According to DFT-HSE06, w-AlN has a mean atomic volume of 10 Å³/atom. Measurements on it find a volume of 10.43 Å³/atom (diffraction).

According to DFT-PBE, argyrodite-type Ag8SiS6 [Pna21] (remark: it relaxed far from the starting structure) has a mean atomic volume of 21 Å³/atom. As measured, it has a volume of 19.59 Å³/atom (diffraction).

According to mTASK, CuNb3O8 [P21/c] (on the r2SCAN structure) has a calculated min. direct gap of 1.02 eV. Experiment gives CuNb3O8 (P21/c) a smallest direct gap of 1.45 eV (powder, optical absorption edge).

According to HSE06+D3, rock-salt RbBr [Fm-3m] has a mean atomic volume of 39 Å³/atom. In the lab, RbBr (Fm-3m) shows a volume of 40.65 Å³/atom (diffraction).